Simulation summary

- CuAg$_{12}$Au$_{3}$ (P4/mmm, no. 123): HSE06 (remark: doubtful) density of states within about 0.4 eV of the Fermi level 0.245 states/eV per atom
- Ta$_{2}$GeO$_{6}$ (Cc, no. 9), substitutional S impurity at the O site (S$_\text{O}$) (site 4 of 6), substituted fraction x = 1/24: HSE06 substitution energy 4.73 eV
- ZnInScSe$_{3}$ (P2$_{1}$/m, no. 11): HSE06 theoretical widest gap near the Fermi level 1.536 eV, theoretical gap between filled and empty levels 1.536 eV
- Ni$_{4}$ZrP$_{2}$(001) (P4$_{2}$/mnm, no. 136), 8.9 Å thick: vdW-DF3-opt2 work function 4.74 eV
- Sn$_{2}$CaS$_{3}$ (I4/mmm, no. 139): LDA (remark: doubtful: the gap is so narrow that the bands may be inverted) hole mass (harmonic mean over directions) 0.072 m_e
- orthorhombic lanthanum tantalate, substitutional Au impurity at the Ta site (Au$_\text{Ta}$), substituted fraction x = 1/4: PBEsol (remark: doubtful) theoretical widest gap near the Fermi level 1.402 eV
- AgTeI(010) (C2/m, no. 12), 8.4 Å thick: PBEsol work function 5.18 eV
- SnIn$_{2}$Te (I$\bar{4}$2d, no. 122), neutral Sn-on-Te antisite (Sn$_\text{Te}$), 32-atom cell, μ$_{i}$ = μ$_{i}$(pure element): r2SCAN (remark: doubtful) defect formation energy 1.39 eV
- In$_{4}$CuNi(101) (P4/mmm, no. 123), 7.1 Å thick: PBEsol density of states within about 0.2 eV of the Fermi level 0.507 states/eV per atom
- ordered AgCl$_{0.5}$Br$_{0.5}$(100) (Fmm2, no. 42), 16.8 Å thick: PBEsol ionization potential 6.11 eV
- ordered GaSe$_{0.625}$S$_{0.375}$ (P3m1, no. 156), substitutional Sn impurity at the Ga site (Sn$_\text{Ga}$) (site 2 of 8), substituted fraction x = 1/24: r²SCAN+D3(BJ) (remark: doubtful) net spin moment of the cell 0.250 μB, largest spin moment on one atom 0.043 μB
- SnNi$_{2}$La$_{2}$ (P4/mbm, no. 127): PBEsol volume 21.5 Å³ per atom
- NaNiO2 (P21/c): LDA density of states within about 0.2 eV of the Fermi level 0.237 states/eV per atom, spin polarisation near the Fermi level 92.86 %, largest spin moment on one atom 0.690 μB [experimental value: NaNiO2 (monoclinic Jahn-Teller distorted layered structure, C2/m): ordered moment = 1 μB (powder, for Ni, neutron diffraction)]
- CuPdBaSi(11$\bar{2}$0) (R3m, no. 160), 6.3 Å thick: PBEsol surface energy 0.98 J/m²
- In$_{8}$CuAg$_{3}$ (P422, no. 89), neutral Cu-on-Ag antisite (Cu$_\text{Ag}$) (site 1 of 3), 24-atom cell, μ$_{i}$ = μ$_{i}$(pure element): HSE06 (remark: doubtful: it includes the strain energy of another functional's geometry) defect formation energy -0.04 eV
- Au$_{3}$Pd$_{2}$La$_{3}$ (Cmcm, no. 63): PBEsol elastic Debye temperature 176.1 K